Computed values

We ran r²SCAN on SrHfSb₂S₂ (P4mm, no. 99) and found that its formation energy is -1.1 eV atom⁻¹.

We ran PBEsol on TiSiC2 (P3m1) (on the lattice of ZrSiC2) and found that its electron effective mass is 0.76 m_0.

In experiments on BiFeO3 (perovskite), the saturation moment per atom is 0.01 μB (in a saturating field, 5 K, weak ferromagnetism of canted antiferromagnet, epitaxial film, SQUID magnetometry). When BiFeO₃ (P4mm, no. 99) (-0.8% biaxial strain in the (001) plane) is calculated with vdW-DF, the total magnetic moment per atom is 0.0 Bohr magnetons per atom.

We ran PBE on GaAlAsSb (R3m, no. 160) (-1% biaxial strain in the (0001) plane) and found that its lowest optical-branch frequency at the BZ center (negative for an imaginary mode) is 51.20 cm^-1.

We ran PBEsol+D3 on Al₂SeS (P6₃mc, no. 186) and found that its bulk modulus B is 39 GPa.

When HfTi2Nb3C5N (Cm) (+2.25% shear strain between [001] and [010]) is calculated with PBEsol, the density of states within about 0.4 eV of the Fermi energy is 0.296 states/eV per atom, the strain energy per atom is 4.104 meV per atom and the shearing stress (τ) is 5.406 GPa.

We ran MACE-MPA-0 (machine-learned potential) on Co₄GeSn (P6̄m2, no. 187) and found that its formation energy is 0.1 eV atom⁻¹.

When Pb₂HfSnO₆ (Pmm2, no. 25) is calculated with PBE, the electron effective mass is 0.36 m_0.

When InGaScAlO₆ (R3, no. 146) (-1.5% uniaxial strain along [0001]) is calculated with PBE, the average transverse strain is 0.355 %.

When In₂GaSb₃ (Imm2, no. 44) (+1.2% uniaxial strain along [100]) is calculated with PBEsol, the cell parameter a is 4.575 Å, the b-axis length is 13.53 Å, the c-axis lattice parameter is 6.331 Å, the ρ_calc is 5.630 g cm⁻³, the nearest-neighbor distance averaged over all atoms is 2.713 Å and the shortest Ga–neighbor distance in the first coordination shell is 2.649 Å.

We ran HSE06 on Hf₂ZrGeO₈ (P4̄m2, no. 115) and found that its calculated E_gap is 2.3 eV.

When GaAlP₂ (Cm, no. 8) (+1.6% biaxial strain in the (001) plane) is calculated with PBEsol, the atomic volume is 21 Å^3/atom.

When MnNbBr6 (P-31m) is calculated with LDA, the highest spin moment of any atom is 3.941 μ_B.

As measured, unstrained Cu2ZnSnSe4 (I-42m) has a volume of 22.93 Å³/atom (diffraction). We ran PET-OMAD-S (machine-learned potential) on kesterite-type Cu₂ZnSnSe₄ (+2% uniaxial strain along [110]) and found that its atomic volume is 23 Å^3/atom.

We ran PBEsol on PdFe (R3̄m, no. 166) and found that its ρ_calc is 10.19 g cm⁻³, its nearest-neighbor distance averaged over all atoms is 2.642 Å, its cell parameter a is 2.668 Å, its c-axis lattice parameter is 12.88 Å and its ⟨d_NN⟩ (Pd site, 12-fold coordination) is 2.655 Å.

We ran SevenNet-0 (machine-learned potential) on KRhIn (F4̄3m, no. 216) and found that its G_H is 17.92 GPa, its E_Hill is 46.99 GPa, its single-crystal elastic constant C11 is 80.89 GPa, its single-crystal elastic constant C12 is 21.84 GPa, its single-crystal elastic constant C44 is 12.67 GPa and its VRH Poisson's ratio is 0.311.

We ran PBE+U on Sr₃YVO₆ (C2/c, no. 15) and found that its total magnetic moment per atom is 0.2 Bohr magnetons per atom.

We ran PBEsol on zincblende AlP (+1% biaxial strain in the (110) plane) and found that its strain energy per atom is 2.157 meV per atom and its average in-plane stress (tensile positive) is 1.726 GPa.

We ran rigid-ion Morse (force field) on CoMgAl₄O₈ (F4̄3m, no. 216) and found that its atomic volume is 9 Å^3/atom.

We ran PBE on Fe3AlO6 (R3) (+1.6% uniaxial strain along [0001]) (remark: doubtful) and found that its electron effective mass is 3.68 m_0.

When La₃TiAl₂O₉ (P4/mmm, no. 123) is calculated with SevenNet-l3i5 (machine-learned potential), the atomic volume is 12 Å^3/atom.

As measured, unstrained TiO2 (P42/mnm) has a volume of 10.41 Å³/atom (diffraction). When rutile TiO2 (P42/mnm) (+0.5% biaxial strain in the (001) plane) is calculated with PBEsol, the atomic volume is 10 Å^3/atom.

We ran r2SCAN+D3(BJ) on TaSn₃Se₈ (P2/m, no. 10) and found that its density of states within about 0.4 eV of the Fermi energy is 0.177 states/eV per atom.

We ran PBEsol on InAlO3 (P63/mmc) and found that its static ε_r is 10.

We ran revTPSS on AgTaO₃ (R3̄c, no. 167) (-1.5% uniaxial strain along [0001]) and found that its calculated minimum direct band gap is 1.896 eV.

Measurements on unstrained SrTe (Fm-3m) find a smallest direct gap of 3.6 eV (optical spectroscopy). We ran HSE06@PBE on rocksalt SrTe (+3% biaxial strain in the (001) plane, other dimensions held) and found that its calculated minimum direct band gap is 3.294 eV.

We ran PBEsol on VCoSi4 (R-3m) and found that its atomic volume is 14 Å^3/atom.

We ran PBE on Re₁₃FeB₆ (P3m1, no. 156) and found that its cell parameter a is 7.470 Å and its c-axis lattice parameter is 4.932 Å.

We ran LDA on vacancy-ordered double perovskite Rb₂TeCl₆ (-1.2% biaxial strain in the (001) plane) and found that its electron effective mass is 0.44 m_0.

We ran MACE-MPA-0 (machine-learned potential) on Fe₃Co₅ (Pmm2, no. 25) and found that its formation energy is 0.0 eV atom⁻¹.

When FeCo2Ni (C2/m) is calculated with MACE-MPA-0 (machine-learned potential), the formation energy is 0.0 eV atom⁻¹.

We ran r²SCAN on ZrSi (P6₃/mmc, no. 194) (remark: doubtful: the k-mesh, or the interpolation on it, may be too coarse) and found that its density of states within about 0.2 eV of the Fermi energy is 0.297 states/eV per atom and its average band velocity magnitude at E_F is 4.836 10⁵ m/s.